{"formula": "yttrium bismuth oxide Y₂BiO₂", "sg": "Cmce, orthorhombic", "case": "(311) surface plane", "xc": "r²SCAN", "E_vac − E_VBM [eV]": 3.37}
{"formula": "CuCrO₄ (copper(II) chromate)", "sg": "P1̄, triclinic", "case": "(001) surface plane", "xc": "r2SCAN+U+rVV10", "E_vac − E_VBM [eV]": 8.06}
{"formula": "wurtzite AlSb", "sg": "P63mc", "case": "(10-10) surface", "xc": "r2SCAN+rVV10", "E_vac − E_VBM [eV]": 5.05, "expt.": "AlSb (F-43m): ionisation energy = 5.2 eV"}
{"formula": "Mg2NiN2", "sg": "R-3m", "case": "(10-11) surface", "xc": "r2SCAN+rVV10", "E_vac − E_VBM [eV]": 4.61}
{"formula": "TiO₂ (titanium dioxide)", "sg": "Fd3̄m, cubic", "case": "(110) surface plane", "xc": "r²SCAN", "E_vac − E_VBM [eV]": 7.76, "expt.": "TiO2 (P42/mnm): ionisation energy = 8.2 eV ((110) face)"}
{"formula": "rhombohedral Sb2Te3", "sg": "R-3m", "case": "(0001) surface", "xc": "r2SCAN+D4", "E_vac − E_VBM [eV]": 5.12}
{"formula": "zinc gallium sulfide Zn₂Ga₂S₅", "sg": "C2, monoclinic", "case": "(301) surface plane", "xc": "r²SCAN", "E_vac − E_VBM [eV]": 6.75}
{"formula": "indium tungsten nitride In₂WN₄", "sg": "R3̄, rhombohedral", "case": "(213̄1) surface plane", "xc": "r²SCAN", "E_vac − E_VBM [eV]": 5.50}
{"formula": "hafnium tin oxide HfSnO₃", "sg": "P2₁/c, monoclinic", "case": "(100) surface plane", "xc": "r²SCAN", "E_vac − E_VBM [eV]": 5.35}
{"formula": "PdSeS", "sg": "P21", "case": "(100) surface", "xc": "r2SCAN+rVV10", "E_vac − E_VBM [eV]": 5.36}
{"formula": "barium bismuth telluride BaBi₂Te₄", "sg": "Pnma, orthorhombic", "case": "(100) surface plane", "xc": "r2SCAN+rVV10", "E_vac − E_VBM [eV]": 4.71}
{"formula": "Al₂GeSe₄ (0001) surface", "sg": "P3̄m1, trigonal", "xc": "r2SCAN+D4", "E_vac − E_VBM [eV]": 4.73}
{"formula": "rubidium cerium sulfide Rb₂CeS₃", "sg": "C2/m, monoclinic", "case": "(101̄) surface plane", "xc": "r2SCAN+rVV10", "E_vac − E_VBM [eV]": 4.77}
{"formula": "Cs₂PdSi₅Se₄S₈ (100) surface", "sg": "I4/mcm, tetragonal", "xc": "r²SCAN", "E_vac − E_VBM [eV]": 5.24}
{"formula": "Ca₃LaAsSe₃ (100) surface", "sg": "I4̄3m, cubic", "xc": "r2SCAN+rVV10", "E_vac − E_VBM [eV]": 4.44}
{"formula": "calcium cadmium niobium oxide CaCdNb₂O₇", "sg": "Ima2, orthorhombic", "case": "(100) surface plane", "xc": "PBEsol", "E_vac − E_VBM [eV]": 6.16}